Computed values

compound, space group, system, lab value, functional, remark, result
tetragonal GaB₂N₂P, I4̄m2, +3.6% biaxial strain in the (001) plane, -, PBEsol on HSE06 bands with spin–orbit coupling, -, "direction-averaged μ_e at 300 K 81.07 cm2/V·s; directionally averaged electron mobility in the plane of the applied strain at T = 300 K 107.8 cm2/V·s; electron mobility μ_e normal to the strain plane at 300 K 27.58 cm2/V·s; hole mobility μ_h at 300 K (averaged over directions) 63.08 cm2/V·s; in-plane averaged hole mobility μ_h (strained plane, T = 300 K) 72.41 cm2/V·s; component of the hole mobility tensor normal to the strained plane at 300 K 44.43 cm2/V·s"
zinc-blende gallium arsenide, F4̄3m, +3% biaxial strain in the (001) plane, "unstrained GaAs (F-43m): electron mobility = 9000 cm²/(V s) (295 K, Hall mobility), hole mobility = 400 cm²/(V s) (300 K, handbook's upper value for pure samples)", PBEsol on HSE06 bands with spin–orbit coupling, -, "direction-averaged μ_e at 300 K 11380 cm2/V·s; directionally averaged electron mobility in the plane of the applied strain at T = 300 K 10790 cm2/V·s; electron mobility μ_e normal to the strain plane at 300 K 12580 cm2/V·s; hole mobility μ_h at 300 K (averaged over directions) 1301 cm2/V·s; in-plane averaged hole mobility μ_h (strained plane, T = 300 K) 798.9 cm2/V·s; component of the hole mobility tensor normal to the strained plane at 300 K 2306 cm2/V·s"
cubic AlB₃N₄, P4̄3m, +2.25% shear strain between [110] and [001], -, PBEsol on HSE06 bands with spin–orbit coupling, -, direction-averaged μ_e at 300 K 742.0 cm2/V·s; hole mobility μ_h at 300 K (averaged over directions) 224.6 cm2/V·s
trigonal zinc silicon nitride, P3m1, +2% biaxial strain in the (10-10) plane, -, PBEsol on HSE06 bands with spin–orbit coupling, -, "direction-averaged μ_e at 300 K 443.4 cm2/V·s; directionally averaged electron mobility in the plane of the applied strain at T = 300 K 443.1 cm2/V·s; electron mobility μ_e normal to the strain plane at 300 K 444.0 cm2/V·s; hole mobility μ_h at 300 K (averaged over directions) 38.50 cm2/V·s; in-plane averaged hole mobility μ_h (strained plane, T = 300 K) 18.00 cm2/V·s; component of the hole mobility tensor normal to the strained plane at 300 K 79.48 cm2/V·s"
SrMg2N2, P-3m1, +0.8% biaxial strain in the (0001) plane, -, PBEsol on HSE06 bands with spin–orbit coupling, -, direction-averaged μ_e at 300 K 308.0 cm2/V·s; directionally averaged electron mobility in the plane of the applied strain at T = 300 K 284.9 cm2/V·s; electron mobility μ_e normal to the strain plane at 300 K 354.2 cm2/V·s
hexagonal cadmium sulfide, -, -, "electron mobility = 0.034 m²/(V s) (300 K, intrinsic), electron mobility = 265 cm²/(V s) (in the basal plane, 295 K, drift mobility, time of flight), electron mobility = 350 cm²/(V s) (hexagonal, 300 K), hole mobility = 48 cm²/(V s) (wurtzite), hole mobility = 15 cm²/(V s) (in the basal plane, 295 K, drift mobility, time of flight), hole mobility = 0.005 m²/(V s) (300 K, pure)", PBEsol on HSE06 bands with spin–orbit coupling, -, "direction-averaged μ_e at 300 K 385.2 cm2/V·s; basal-plane electron mobility at 300 K 394.4 cm2/V·s; c-axis electron mobility at 300 K 366.6 cm2/V·s; hole mobility μ_h at 300 K (averaged over directions) 25.58 cm2/V·s; hole mobility in the ab plane at 300 K 28.25 cm2/V·s; μ_h,c (300 K) 20.24 cm2/V·s"
rhombohedral ordered Ga₀.₅Al₀.₅N, R3̄m, +0.8% uniaxial strain along [0001], "Ga0.5Al0.5N (alloy, P63mc): electron mobility = 33.6 cm²/(V s) (film, doped, 1.4e+18 carriers per cm³, 295 K, Hall mobility, van der Pauw Hall effect); Ga0.5Al0.5N (alloy, wurtzite, P63mc): hole mobility = 2.7 cm²/(V s) (film, 2.2e+17 carriers per cm³, p-type, Mg-doped, on AlN/sapphire template)", PBEsol on HSE06 bands with spin–orbit coupling, -, direction-averaged μ_e at 300 K 539.2 cm2/V·s; electron mobility parallel to the applied stress at 300 K 601.6 cm2/V·s; average electron mobility perpendicular to the stress at 300 K 508.1 cm2/V·s; hole mobility μ_h at 300 K (averaged over directions) 37.24 cm2/V·s; hole mobility parallel to the applied stress at 300 K 14.75 cm2/V·s; mean hole mobility transverse to the applied stress at 300 K 48.48 cm2/V·s
zinc-blende gallium antimonide, F4̄3m, +1% biaxial strain in the (001) plane, "unstrained GaSb (F-43m): electron mobility = 5000 cm²/(V s) (295 K); unstrained GaSb (ZnS type, F-43m): hole mobility = 1400 cm²/(V s)", PBEsol on HSE06 bands with spin–orbit coupling, -, "direction-averaged μ_e at 300 K 41830 cm2/V·s; directionally averaged electron mobility in the plane of the applied strain at T = 300 K 40490 cm2/V·s; electron mobility μ_e normal to the strain plane at 300 K 44500 cm2/V·s; hole mobility μ_h at 300 K (averaged over directions) 1698 cm2/V·s; in-plane averaged hole mobility μ_h (strained plane, T = 300 K) 1267 cm2/V·s; component of the hole mobility tensor normal to the strained plane at 300 K 2559 cm2/V·s"
trigonal B₂NP, P3m1, +3.6% shear strain between [11-20] and [1-100], -, PBEsol on HSE06 bands with spin–orbit coupling, doubtful, direction-averaged μ_e at 300 K 387.0 cm2/V·s
α-gallium nitride, -, -1.5% biaxial strain in the (0001) plane, "unstrained GaN (P63mc): hole mobility = 0.001 m²/(V s) (298 K, low field); unstrained GaN (wurtzite, P63mc): electron mobility = 0.1 m²/(V s) (300 K)", PBEsol on HSE06 bands with spin–orbit coupling, -, "direction-averaged μ_e at 300 K 1568 cm2/V·s; directionally averaged electron mobility in the plane of the applied strain at T = 300 K 1572 cm2/V·s; electron mobility μ_e normal to the strain plane at 300 K 1562 cm2/V·s; hole mobility μ_h at 300 K (averaged over directions) 72.31 cm2/V·s; in-plane averaged hole mobility μ_h (strained plane, T = 300 K) 84.21 cm2/V·s; component of the hole mobility tensor normal to the strained plane at 300 K 48.51 cm2/V·s"
rock-salt magnesium telluride, -, -, -, PBEsol on HSE06 bands with spin–orbit coupling, -, direction-averaged μ_e at 300 K 223.5 cm2/V·s; hole mobility μ_h at 300 K (averaged over directions) 37.34 cm2/V·s
rhombohedral ordered ZnS₀.₅Te₀.₅, R3m, -1% uniaxial strain along [0001], -, PBEsol on HSE06 bands with spin–orbit coupling, -, direction-averaged μ_e at 300 K 476.5 cm2/V·s; electron mobility parallel to the applied stress at 300 K 495.1 cm2/V·s; average electron mobility perpendicular to the stress at 300 K 467.2 cm2/V·s; hole mobility μ_h at 300 K (averaged over directions) 188.2 cm2/V·s; hole mobility parallel to the applied stress at 300 K 42.17 cm2/V·s; mean hole mobility transverse to the applied stress at 300 K 261.2 cm2/V·s
tetragonal TiSi₂C₃, I4̄m2, +1% biaxial strain in the (001) plane, -, PBEsol on HSE06 bands with spin–orbit coupling, -, direction-averaged μ_e at 300 K 77.78 cm2/V·s; directionally averaged electron mobility in the plane of the applied strain at T = 300 K 113.0 cm2/V·s
rhombohedral AlBN₂, R3m, -2% biaxial strain in the (11-20) plane, -, PBEsol on HSE06 bands with spin–orbit coupling, -, "direction-averaged μ_e at 300 K 256.9 cm2/V·s; directionally averaged electron mobility in the plane of the applied strain at T = 300 K 263.0 cm2/V·s; electron mobility μ_e normal to the strain plane at 300 K 244.7 cm2/V·s; hole mobility μ_h at 300 K (averaged over directions) 37.27 cm2/V·s; in-plane averaged hole mobility μ_h (strained plane, T = 300 K) 42.62 cm2/V·s; component of the hole mobility tensor normal to the strained plane at 300 K 26.57 cm2/V·s"
trigonal CdBeSSe, P3m1, -, -, PBEsol on HSE06 bands with spin–orbit coupling, -, "direction-averaged μ_e at 300 K 342.4 cm2/V·s; basal-plane electron mobility at 300 K 295.1 cm2/V·s; c-axis electron mobility at 300 K 437.1 cm2/V·s; hole mobility μ_h at 300 K (averaged over directions) 45.91 cm2/V·s; hole mobility in the ab plane at 300 K 50.88 cm2/V·s; μ_h,c (300 K) 35.98 cm2/V·s"
sphalerite zinc telluride, -, at 2 GPa, "ZnTe (F-43m): hole mobility = 0.01 m²/(V s) (300 K, p-type); ZnTe (zincblende, F-43m) at ambient pressure: electron mobility = 340 cm²/(V s) (300 K)", PBEsol on HSE06 bands with spin–orbit coupling, -, direction-averaged μ_e at 300 K 1540 cm2/V·s; hole mobility μ_h at 300 K (averaged over directions) 203.3 cm2/V·s